Simulation summary

crystal	space group	theory	incompressibility [GPa]	measured
LiMgPdSn-type CoFeRuSi	-	DFT (PBEsol)	247	-
B2NP	P-6m2	DFT (LDA)	102	-
fcc Cu	-	DFT (PBEsol)	166	bulk modulus = 137.1 GPa (300 K, ultrasonic pulse-echo)
Ni3CoGe2Si2	Pm	SevenNet-l3i5 (machine-learned potential)	160	-
In4GaAlSb6	P3m1	DFT (PBEsol)	45	-
InS	Fm-3m	DFT (PBE)	57	-
GaAlAg2Se4	I-4	DFT (PBEsol)	61	-
NbAs	I41md	MACE-MPA-0 (machine-learned potential)	177	bulk modulus = 179.6 GPa (tetragonal, powder, 300 K, high-pressure XRD)